DFT results

Compound  Symmetry  System  Method  Atomic volume [Å³/atom]  experimental value
yellow-phase RbPbI$_{3}$  -  -  PBE  46.4  -
SrGeS$_{2}$  #26  -  rev-vdW-DF2  23.2  -
Ag2AlGaSe4  Aem2  -  PBE  25.8  -
Ge3Si3N8  Pm  -  PET-OMAD-S+D3(BJ) (machine-learned potential)  11.3  -
rutile GeO2  P42/mnm  +1% biaxial strain in the (100) plane  MACE-MPA-0 (machine-learned potential)  9.8  unstrained GeO2 (P42/mnm): volume = 9.21 Å³/atom (diffraction)
CsCl-type RuTi  -  -  revPBE  14.8  volume = 14.47 Å³/atom (diffraction)
L12 HfAl$_{3}$  -  -  PBE  17.2  -
HfTa$_{3}$Si$_{4}$  #47  at 20 GPa  PBEsol  14.3  -
ordered InAs$_{0.75}$Sb$_{0.25}$  #8  under uniaxial strain of -1.6% in the [100] direction  PBEsol  29.6  -
WMo$_{2}$S$_{6}$  #8  under uniaxial strain of +1.5% in the [010] direction  PBE+D3(BJ)  17.4  -
SnWO$_{5}$  #31  (001)-plane biaxial strain: -1%  SevenNet-0 (machine-learned potential)  14.5  -
orthorhombic NiGe  -  (001)-plane biaxial strain: +1.6%  PET-OMAD-S (machine-learned potential)  13.3  unstrained NiGe (Pnma): volume = 13.40 Å³/atom (diffraction)
4H-Ag  P63/mmc  started as P63/mmc  EAM (force field)  17.2  volume = 18.04 Å³/atom (diffraction)
VNbO4  Cmmm  at 4 GPa  PET-OMat-S (machine-learned potential)  11.4  -
Hg$_{2}$AuBi  #216  -  PBE  24.7  -
NbW$_{3}$S$_{8}$  #25  -  PBE+D3(BJ)  17.6  -
Cu$_{3}$Pt  #225  -  PBEsol  12.5  -
hexagonal CuSe  -  (0001)-plane biaxial strain: -0.75%  PBE  20.4  unstrained CuSe (P63/mmc): volume = 19.31 Å³/atom (diffraction)
Ti$_{3}$Al$_{5}$  #47  -  EAM (force field)  16.6  -
MgSi$_{2}$  #166  under uniaxial strain of +1.6% in the [0001] direction  CHGNet 0.3.0 (machine-learned potential)  19.9  -
2H-WSe$_{2}$  #194  under uniaxial strain of -4.5% in the [0001] direction  PET-OMat-S+D3(BJ) (machine-learned potential)  19.3  unstrained WSe2 (P63/mmc): volume = 20.26 Å³/atom (diffraction)
VCo$_{2}$NiSi$_{2}$  #26  -  PBE  11.8  -
TaSi5C5Sn  P3  +1.5% uniaxial strain along [11-20]  PBE  12.5  -
Ga4Sb3As  Cm  -  LDA  26.4  -